Computed values

| Formula | Space group | Case | Method | Remark | Result | observed |
|---|---|---|---|---|---|---|
| HfTi2N3 | P-3m1 | - | PBEsol | - | density of states within about 0.2 eV of the Fermi level 0.371 states/eV per atom | - |
| AgAlSSe | No. 9 | - | PBE+D3(BJ) | - | volume 22.4 Å³/atom | - |
| InGaSeTe | - | neutral Se antisite on the Te site in a sheet, periodic cell with 36 atoms | PBE0@PBE | doubtful | ionization energy 5.74 eV | - |
| Ni3Si | No. 123 | Sb atom occupying a Si lattice site, doped with 12.5% antimony and biaxially strained by +2% in the (001) plane | PBEsol | - | lattice constant a 3.530 Å; lattice constant c 3.449 Å; mean distance from the doped site to its 12 nearest neighbours 2.551 Å; change in volume per atom 1.800 % | - |
| NbCo2Al | P4/mmm | neutral Nb vacancy, 32-atom cell | PBEsol | - | mean outward shift of the defect site's first shell of neighbours -0.108 Å; largest shift of a host atom 0.333 Å | - |
| Cd2SbPS6 | - | neutral S vacancy (3-fold site) in a sheet, 30-atom cell | HSE06 | - | theoretical widest gap near the Fermi level 2.544 eV; theoretical gap between filled and empty levels 2.544 eV | - |
| Li4RhH4 | I4/m | - | PBEsol | - | volume 8.7 Å³/atom | volume = 9.18 Å³/atom (diffraction) |
| AgBiAsCl | No. 160 | ultrathin sheet, 1 monolayer | HSE06@PBE | doubtful | electron affinity 3.43 eV | - |
| Ga2AlNP2 | - | slab model of the (010) surface, film thickness ~7 Å, plane indexed on the ordered lattice, Sb replacing the outermost P atoms | HSE06@PBE | - | electron affinity 3.39 eV | - |
| In2GaP2As | No. 44 | (010) face, slab thickness = 12.3 Å | LDA | - | ionization energy 5.15 eV | - |
| RbCuBr3 | No. 60 | (010) face, slab thickness = 6.1 Å | PBEsol | not the ground state | electron affinity 4.84 eV | - |
| SnGeSi4O12 | C2 | - | SCAN | - | mean electron effective mass 0.60 m_e | - |